First-principles data

We ran DFT-LDA on C8H8N4O2 (P21/c, no. 14) and found that its computed band gap is 4.33 eV. When Sc2VAlO6 (R3, no. 146) is calculated with AM05, the electronic DOS in a window of about ±0.2 eV centered on the Fermi energy is 0.585 states/eV per atom, the electron spin polarization in an energy window around EF is 100 % and the highest spin moment of any atom is 1.730 μ_B. We ran rVV10 on CaRuAs (P4/nmm) (on the lattice of BaRuAs) and found that its average nearest-neighbor distance is 2.733 angstrom and its ⟨d⟩ from the Ca site to its 8 NNs is 3.165 angstrom. When A15 V3Ge (-1.5% uniaxial strain along [110]) is calculated with GGA-PBEsol, the V/N is 13.0 Å³/atom. When unstrained V3Ge (Pm-3n) is measured, the volume is 13.69 Å³/atom (diffraction).